intermetallic Fe$_{3}$Co$_{2}$Ni (Cmmm); GGA-PBEsol; total magnetic moment per atom 2.1 μ_B/atom
MnFeNi2 (P4/mmm), -2% biaxial strain in the (001) plane; GGA-PBE; total magnetic moment per atom 0.0 μ_B/atom
cobalt zinc telluride CoZnTe$_{2}$ (R3m), uniaxially strained by +3% along [1-100], zero transverse strain; GGA-PBEsol; total magnetic moment per atom 0.4 μ_B/atom
Mn2FeSi (Fm-3m); r²SCAN (remark: not the ground state); total magnetic moment per atom 2.0 μ_B/atom
zirconium cobalt germanide ZrCoGe$_{2}$ (Pmc2$_{1}$); GGA-PBEsol; total magnetic moment per atom 0.0 μ_B/atom
intermetallic CoCuAl$_{2}$ (P4/mmm), under an applied pressure of 5 GPa; GGA-PBE; total magnetic moment per atom 0.1 μ_B/atom
L10 FePd, FM ordering; SCAN; total magnetic moment per atom 1.7 μ_B/atom; vs lab value: Fe0.5Pd0.5 (alloy, Fm-3m): saturation moment per atom 1.604 μB
chromium titanium niobium nitride CrTi$_{4}$NbN$_{6}$ (P-3m1); HSEsol; total magnetic moment per atom 0.2 μ_B/atom